DFT results

Calculations on C6H12O2 (P-1) with r2SCAN+D3(BJ)-ATM yield an atomic volume of 8.3 A^3/atom. As measured, it has a volume of 8.85 Å³/atom (150 K, diffraction).
With HSE, we obtain for trigonal In2Al2NAs3 (P3m1, No. 156) a calculated band-gap energy of 0.00 eV.
Calculations on Sc4RhCu2Pb (R-3m) (on the lattice of Sc4RhCu2Ga) with r²SCAN yield an average nearest-neighbour interatomic distance of 2.690 Å and an average of the 14 shortest interatomic distances from the Pb site of 3.067 Å.
With MACE-MPA-0 (machine-learned potential), we obtain for Fe2Co9Pd (P3m1) a heat of formation of 0.06 eV/atom.
Calculations on tetragonal Rh2Pt2Ni3Al7 (P4/mmm, No. 123) with DFT-LDA yield a D(E) averaged from about 0.4 eV below to about 0.4 eV above EF of 0.370 states/eV per atom.
With vdW-DF3-opt2, we obtain for monoclinic Au2GeSe3 (Cm, No. 8) a calculated band-gap energy of 0.00 eV.
With r²SCAN, we obtain for tetragonal Ti4O5 (I4/m, No. 87) ((001) in-plane biaxial strain of -2%) (remark: doubtful) a D(E) averaged from about 0.2 eV below to about 0.2 eV above EF of 0.373 states/eV per atom and a strain energy of 13.20 meV atom⁻¹.
Calculations on monoclinic Pb2SnZnS4 (Pm, No. 6) (under an applied pressure of 4 GPa) with r²SCAN yield a hole effective mass (harmonic mean over directions) of 0.452 mₑ.
Calculations on monoclinic RbZn2Br5 (C2, No. 5) (keeping the RbZn2I5 lattice) with SOGGA yield a conduction-band effective mass of 0.41 mₑ.
Calculations on hexagonal K2Ag (P6/mmm, No. 191) with DFT-LDA yield a heat of formation of 0.23 eV/atom.
With r²SCAN, we obtain for monoclinic La2Cu2Au3 (C2/m, No. 12) a heat of formation of -0.58 eV/atom.
Calculations on CrCuPd6 (P4/mmm) with optB88-vdW (remark: not the ground state) yield a D(E) averaged from about 0.2 eV below to about 0.2 eV above EF of 1.388 states/eV per atom, a spin polarization near the Fermi level of 34.06 % and a largest on-site spin moment of 2.697 μ_B.
With HSE06+D3(BJ), we obtain for cubic KrF2 (krypton difluoride) (Fm-3m, No. 225) (under an applied pressure of 4 GPa) (remark: doubtful: a missing or small moment may come from starting with too little spin, or none) a D(E) averaged from about 0.2 eV below to about 0.2 eV above EF of 1.995 states/eV per atom, a ⟨vF⟩ of 1.658 10⁵ m/s and an enthalpy with the I4/mmm phase taken as zero of 1240 meV atom⁻¹.
With MS0, we obtain for monoclinic Ba2AcLaO4I2 (Pm, No. 6) (71% unlike-species pairs, Amm2 ordering) (remark: doubtful: it includes the strain energy of another functional's geometry) an energy relative to the Amm2 ordering with 53% unlike pairs of -13.03 meV atom⁻¹.
With r²SCAN, we obtain for rhombohedral YNi4SnAl2 (R-3m, No. 166) a crystal density of 6.618 g/cm³, an average nearest-neighbour interatomic distance of 2.493 Å, a cell parameter a of 4.064 Å, a c lattice constant of 26.12 Å and an average of the 8 shortest interatomic distances from the Sn site of 2.654 Å.
Calculations on chalcopyrite cadmium silicon arsenide (uniaxial [001] strain of +1%) with r²SCAN yield a conduction-band effective mass of 0.08 mₑ.
With r²SCAN, we obtain for monoclinic ZrW2TiC4 (C2/m, No. 12) an atomic volume of 10.9 A^3/atom.
Calculations on cubic ordered Mg0.25Zn0.75Se (P-43m, No. 215) with GW (G0W0 from HSE06) yield a calculated band-gap energy of 3.18 eV.
Calculations on tetragonal UCu2Si2 (P4/nmm, No. 129) ((100) in-plane biaxial strain of +3%) with SevenNet-l3i5 (machine-learned potential) yield a strain energy of 15.15 meV atom⁻¹ and a mean in-plane stress (negative in compression) of 4.962 GPa.
With r²SCAN, we obtain for orthorhombic Ga6AsP5 (C222, No. 21) (uniaxial [010] strain of -0.8%) an atomic volume of 20.6 A^3/atom.
With GGA-PBEsol, we obtain for monoclinic Ti3Ni2Si3Ge (Cm, No. 8) a calculated band-gap energy of 0.00 eV.
Calculations on HfFeAuSi2 (I-4m2) with r²SCAN yield a heat of formation of -0.23 eV/atom.
With GGA-PBEsol, we obtain for orthorhombic ZrPt6Ag (Cmmm, No. 65) (P4/mmm-ordered) an atomic volume of 15.6 A^3/atom.
Calculations on Sc2V2AsP3O16 (Cm) (spins alternating (001) planes) with GGA-PBEsol yield an atomic volume of 11.4 A^3/atom.